Calculated properties

When Al3LuSc2O9 (Cmmm, no. 65) is calculated with MACE-MPA-0 (machine-learned potential) (remark: without LO-TO splitting), the highest-frequency Γ mode without LO–TO splitting is 861 1/cm. When Al8Se7S (Pm, no. 6) is calculated with PET-OMAD-S+D3(BJ) (machine-learned potential), the volume per atom is 23 Å³ per atom. When Pb2SnTiO6 (Pmm2) is calculated with GW (G0W0@PBE), the calculated E_g^dir is 3.331 eV. When ZrHfGeSiO8 (I-4, no. 82) (biaxial ε_∥ = +0.8%, (001) plane) is calculated with PET-MAD-S 1.6+D3(BJ) (machine-learned potential), the strain energy is 2.013 meV atom⁻¹ and the average in-plane stress (tensile positive) is 3.972 GPa. When Sb2AlAs3 (I-4m2, no. 119) is calculated with PBE+D3(BJ) (remark: without LO-TO splitting), the highest-frequency Γ mode without LO–TO splitting is 348 1/cm. When Ge2V2Te5 (P-3m1, no. 164) (biaxial ε_∥ = -1.5%, (0001) plane) is calculated with LDA, the calculated E_g is 0.0 eV. We ran MS2 on Ga3P2As (I-4m2) (remark: doubtful: it includes the strain energy of another functional's geometry) and found that its ΔE_f is -0.4 eV/atom. Experiment gives unstrained CaS (NaCl structure, Fm-3m) a smallest direct gap of 5.34 eV (2 K, at X). When B1 CaS (biaxial ε_∥ = -1.2%, (111) plane) is calculated with GW (G0W0@PBE), the calculated E_g^dir is 4.971 eV. In the lab, MgZn2O3 (alloy, P63mc) shows a band gap of 3.99 eV (film, optical transmission). We ran HSE06@PBE on MgZn2O3 (Cmc21) and found that its calculated E_g^dir is 3.452 eV. When GaInN2 (P3m1, no. 156) (under uniaxial strain of -4.5% in the [1-100] direction) is calculated with GFN1-xTB (tight binding), the lowest optical phonon frequency at Γ (imaginary shown as negative) is 78.05 1/cm. We ran PBE on Al3GaO6 (R-3, no. 148) (R-3 ordering, 50% unlike pairs) (remark: doubtful: it includes the strain energy of another functional's geometry) and found that its relative energy E_rel (reference: R3 ordering) is 2.938 meV atom⁻¹. When Ru2GeSi (P21) is calculated with PET-OMat-S (machine-learned potential) (remark: without LO-TO splitting), the highest-frequency Γ mode without LO–TO splitting is 409 1/cm.